DFT results

wurtzite InN, -0.75% isotropic strain within the (11-20) plane by DFT-PBEsol → cell volume per atom 15.4 Å^3/atom [measured: unstrained InN (P63mc): volume 15.39 Å³/atom (diffraction)]
NbTaO4 (Cmmm), at 5 GPa by DFT (r2SCAN) → cell volume per atom 11.6 Å^3/atom
sylvite (KCl) by CHGNet 0.3.0 (machine-learned potential) → cell volume per atom 32.4 Å^3/atom [measured: volume 31.08 Å³/atom (298 K, diffraction)]
InAl4P5 (R3m), +1% uniaxial strain along [0001] by GFN1-xTB (tight binding) → cell volume per atom 22.6 Å^3/atom
TiHfPb2O6 (Fm-3m), -2.25% isotropic strain within the (001) plane by PET-MAD-S 1.6+D3(BJ) (machine-learned potential) → cell volume per atom 12.6 Å^3/atom
SnAs2P2I2 (R3m) by DFT (LDA) → cell volume per atom 24.3 Å^3/atom
TiZrO4 (P-4m2) by rigid-ion Morse (force field) → cell volume per atom 11.3 Å^3/atom
AgAl3 (Pm-3m) by DFT-PBE → cell volume per atom 16.9 Å^3/atom
Ta3Al3N8 (Pm), -0.75% isotropic strain within the (001) plane by DFT-PBEsol → cell volume per atom 13.2 Å^3/atom
In3As2Sb (Cm) by DFT-PBEsol → cell volume per atom 30.3 Å^3/atom
PbSi4Ge5 (Cm) by DFT-PBE → cell volume per atom 24.0 Å^3/atom
Pt2GeSi (P2_1/c) by MACE-MPA-0 (machine-learned potential) → cell volume per atom 16.0 Å^3/atom
Ga3InN4 (P3m1) by DFT-PBE → cell volume per atom 13.1 Å^3/atom
MoP (P6_3/mmc), at 10 GPa by DFT-PBE → cell volume per atom 13.9 Å^3/atom [measured: MoP (P-6m2) at ambient pressure: volume 14.35 Å³/atom (diffraction)]
tetragonal HgCu2I4 by GFN1-xTB (tight binding) → cell volume per atom 33.5 Å^3/atom [measured: volume 32.45 Å³/atom (diffraction)]
Zn2MgS2Se (P3m1), +1.5% isotropic strain within the (0001) plane by LAK → cell volume per atom 22.7 Å^3/atom
L10 PtFe, +1.6% isotropic strain within the (001) plane by MEAM (force field) → cell volume per atom 13.4 Å^3/atom [measured: unstrained PtFe (P4/mmm): volume 13.80 Å³/atom (diffraction)]
Al3GaZn2O8 (Cm), uniaxial strain ε = +1% along [010] by MACE-MPA-0 (machine-learned potential) → cell volume per atom 10.4 Å^3/atom
GaInSe2 (P4/mmm) by DFT (r2SCAN) → cell volume per atom 23.0 Å^3/atom
In3Lu (Pm-3m) by DFT-PBEsol → cell volume per atom 23.1 Å^3/atom [measured: volume 23.59 Å³/atom (diffraction)]
In2TeSe (R3m) by PET-OMat-S+D3(BJ) (machine-learned potential) → cell volume per atom 32.3 Å^3/atom
Na2In2O3Se (Imm2) by DFT-PBE → cell volume per atom 17.1 Å^3/atom
TiBa2SiO6 (Fm-3m) by MACE-MPA-0+D3(BJ) (machine-learned potential) → cell volume per atom 11.8 Å^3/atom
Hg2SSe (R-3m) by DFT-PBEsol → cell volume per atom 21.7 Å^3/atom